Comparing methods with experiment: volume

SrC4H4O6·H2O (P21)
- calculated, r2SCAN+rVV10: 9.81 Å³/atom
- experiment: 10.15 Å³/atom (298 K, diffraction)

Li3Pd (Fm-3m)
- calculated, r2SCAN meta-GGA: 14.47 Å³/atom
- calculated, GGA-PBE: 14.72 Å³/atom
- experiment: 14.80 Å³/atom (diffraction)

Si2C6H18S (C2/c)
- calculated, rVV10: 9.726 Å³/atom
- calculated, r2SCAN+D3(BJ): 9.791 Å³/atom
- calculated, r2SCAN meta-GGA: 10.93 Å³/atom
- experiment: 10.43 Å³/atom (100 K, diffraction)

C10H5F3N4S (P-1)
- calculated, r2SCAN+rVV10: 10.68 Å³/atom
- experiment: 11.54 Å³/atom (293 K, diffraction)

CH4N5Cl (Cc)
- calculated, r2SCAN+rVV10: 11.37 Å³/atom
- experiment: 12.11 Å³/atom (diffraction)

SrCrSn(PO4)3 (R-3)
- calculated, r2SCAN+U: 12.81 Å³/atom
- experiment: 12.79 Å³/atom (diffraction)

(CH7N4)(C3H2O5N5) (P-1)
- calculated, r2SCAN+rVV10: 8.68 Å³/atom
- experiment: 9.14 Å³/atom (150 K, diffraction)

C26H10F4S4 (P21/c)
- calculated, PET-MAD-S 1.6+D3(BJ) (machine-learned potential): 11.33 Å³/atom
- calculated, HSE06+D3(BJ): 11.37 Å³/atom
- calculated, r2SCAN+D3(BJ): 11.24 Å³/atom
- experiment: 11.46 Å³/atom (113 K, diffraction)

C40 NbSi2 (P6222)
- calculated, GGA-PBE: 14.73 Å³/atom
- calculated, GGA-PBEsol: 14.38 Å³/atom
- calculated, DFT-LDA: 14.16 Å³/atom
- experiment: 14.60 Å³/atom (diffraction)

CrC7O5NHF2 (P-1)
- calculated, r2SCAN+rVV10: 13.05 Å³/atom
- experiment: 13.96 Å³/atom (128 K, diffraction)

Ni4Nb2O9 (Pbcn)
- calculated, r2SCAN+rVV10: 10.38 Å³/atom
- calculated, GGA-PBEsol: 10.23 Å³/atom
- calculated, r2SCAN meta-GGA: 10.48 Å³/atom
- experiment: 10.57 Å³/atom (diffraction)

Ba2NdMoO6 (P-1)
- calculated, r2SCAN+U: 15.67 Å³/atom
- experiment: 15.36 Å³/atom (diffraction)